Task: estimate the r2SCAN+rVV10 result for the rubidium cerium neodymium selenide Rb2CeNd2Se6 (space group C2/m).
Answer: V/N 34.5 Å3/atom

Task: estimate the r2SCAN result for the cesium cerium cadmium fluoride Cs2CeCd3F12 (space group R-3m).
Answer: V/N 21.3 Å3/atom

Q: What does r2SCAN give for ZrFeIr intermetallic (space group Imma)?
A: The V/N is 15.9 Å3/atom.

Q: What does r2SCAN give for CdIn5Ga4 (space group P4/mmm)?
A: The V/N is 22.5 Å3/atom.

Q: What does r2SCAN give for CaMg2Sn2 intermetallic (space group P4/nmm)?
A: The V/N is 26.8 Å3/atom.

Q: What does r2SCAN+rVV10 give for the cesium rubidium calcium bromide CsRbCaBr4 (space group I4mm)?
A: The V/N is 39.2 Å3/atom.

Task: estimate the r2SCAN result for HfNi8 intermetallic (space group I4/mmm).
Answer: V/N 11.5 Å3/atom

Task: estimate the r2SCAN result for Ni12Al3Sn intermetallic (space group P4/mmm).
Answer: V/N 11.4 Å3/atom

Q: What does r2SCAN give for YSc2NiCu2Al3 (space group Amm2)?
A: The V/N is 17.2 Å3/atom.

Task: estimate the r2SCAN+rVV10 result for S2ICl (space group P-1).
Answer: V/N 31.1 Å3/atom

Q: What does r2SCAN give for La3CoSn intermetallic (space group P-1)?
A: The V/N is 28.9 Å3/atom.

Task: estimate the r2SCAN result for Ca3CuGa2 intermetallic (space group Pnma).
Answer: V/N 25.3 Å3/atom

Task: estimate the r2SCAN+U result for the bismuth nickel chromium oxide Bi2NiCrO6 (space group P2_1/c).
Answer: V/N 11.6 Å3/atom

Experimentally, TbOsGa3 (Pm-3m) has a volume of 17.54 Å³/atom (diffraction).
Task: estimate the r2SCAN result for TbOsGa3 intermetallic (space group Pm-3m).
Answer: V/N 17.4 Å3/atom

Task: estimate the r2SCAN+rVV10 result for K2CdGeTe4 (space group I-42m).
Answer: V/N 32.7 Å3/atom

Q: What does r2SCAN give for the platinum gold antimonide Pt3AuSb8 (space group R-3)?
A: The V/N is 23.6 Å3/atom.

Q: What does r2SCAN give for Sc4Rh2PdSn intermetallic (space group R-3m)?
A: The V/N is 18.4 Å3/atom.

Measurements on EuPdGe (P21/c) find a volume of 22.18 Å³/atom (diffraction).
Task: estimate the r2SCAN result for the europium palladium germanide EuPdGe (space group P2_1/c).
Answer: V/N 21.9 Å3/atom

Q: What does r2SCAN+U give for the magnesium zinc manganese oxide Mg14ZnMnO16 (space group Pmmm)?
A: The V/N is 9.4 Å3/atom.

Task: estimate the r2SCAN result for the iron hafnium telluride FeHf5Te3 (space group Pnma).
Answer: V/N 24.6 Å3/atom

Q: What does r2SCAN give for the barium platinum germanide Ba3Pt4Ge4 (space group Immm)?
A: The V/N is 23.7 Å3/atom.

Q: What does r2SCAN give for Sc5Mg2RuRh2 intermetallic (space group P4/mbm)?
A: The V/N is 20.0 Å3/atom.

Task: estimate the r2SCAN result for SrS3O10 (space group P2_1/c).
Answer: V/N 15.2 Å3/atom

Q: What does r2SCAN+U give for BiMnO4 (space group Cmmm)?
A: The V/N is 12.0 Å3/atom.